DFT results

| Compound | Symmetry | Method | Average volume per atom [Å³/atom] | observed |
|---|---|---|---|---|
| LaCuO₃ | No. 40 | r2SCAN+rVV10 | 14 | LaCuO3 (P4/mmm): volume = 11.59 Å³/atom (diffraction) |
| ordered PbS₀.₂Te₀.₈ | No. 166 | r²SCAN | 33 | - |
| LaPdGeN | No. 129 | PBEsol | 17 | - |
| ordered K₀.₅Na₀.₅CuS | No. 44 | r²SCAN | 20 | - |
| aluminium nitride (AlN) | No. 225 | PBEsol | 8 | AlN (P63mc): volume = 10.43 Å³/atom (diffraction) |
| Sn3Si3N8 | Cc | MACE-MPA-0 (machine-learned potential) | 14 | - |
| NbPd₂ | No. 69 | PET-OMAD-S (machine-learned potential) | 16 | - |
| PbSiGe₆ | No. 82 | PET-OMat-S (machine-learned potential) | 25 | - |
| ordered Cs₀.₂Rb₀.₈I | No. 166 | HSE06 | 53 | - |
| CaScMg₄Cu₄ | No. 2 | LDA | 19 | - |
| Ta₃W₄ | No. 139 | PET-MAD-S 1.6 (machine-learned potential) | 17 | - |
| HfNbAg₂Ge₄ | No. 74 | r²SCAN | 17 | - |
| trihafnium tetranitride (Hf₃N₄) | No. 62 | HSE06 | 12 | Hf3N4 (I-43d): volume = 10.75 Å³/atom (diffraction) |
| InAlPSb | Cm | PET-OMAD-S (machine-learned potential) | 27 | - |
| Cd6MgZnS6Se2 | Fmm2 | PET-OMAD-S (machine-learned potential) | 24 | - |
| Pd₄Au₃ | No. 71 | EAM (force field) | 16 | - |
| Pd₅Au | No. 65 | PBEsol | 15 | - |
| Ba3AlInO6 | Cmcm | r²SCAN | 16 | - |
| ordered Cd₀.₅Hg₀.₅O | No. 12 | PBEsol | 16 | volume = 15.04 Å³/atom (diffraction) |
| Mg₂InBi | No. 59 | PET-OMAD-S (machine-learned potential) | 25 | - |
| BaLaPd₂P₂ | No. 164 | MACE-MPA-0 (machine-learned potential) | 23 | - |
| Mg₂Pt₂ZnIn | No. 115 | HISS | 20 | - |
| Hf₄TiW | No. 38 | HISS | 21 | - |
| CaAgBi | No. 62 | SevenNet-l3i5 (machine-learned potential) | 27 | - |